Calculated properties

compound; symmetry; system; measured; functional; remark; result
ZnSe; -; (10-10) thin film, about 10 Å thick, with O for the outermost Se; -; PBE0@PBE; -; computed minimum direct band gap 2.635 eV
NaInTe2; I4/mcm; -; volume 31.53 Å³/atom (diffraction); r²SCAN; -; atomic volume 31.7 Å³/atom
GaPO4; I-4; (100) face, 9.9 Å film; -; GGA-PBE; doubtful: it includes the strain energy of another functional's geometry; E_surf 0.87 J/m²
ZnSiP2; R3m; (11-20) face, 5.7 Å film; -; GGA-PBE; -; electron work function 5.39 eV
LaSO; Cmce; -; volume 19.43 Å³/atom (diffraction); SevenNet-0 (machine-learned potential); -; atomic volume 19.6 Å³/atom
AlP; R-3m; (0001) face, 6.6 Å film; -; GGA-PBE; -; E_surf 0.61 J/m²
RuNiSi4; P4/mmm; (101) face, 6.4 Å film; -; r²SCAN; -; density of states within about 0.2 eV of the Fermi energy 0.418 states/eV per atom
In6Sn; C2/m; (100) face, 11.2 Å film; -; PET-OMAD-S (machine-learned potential); doubtful; E_surf 0.47 J/m²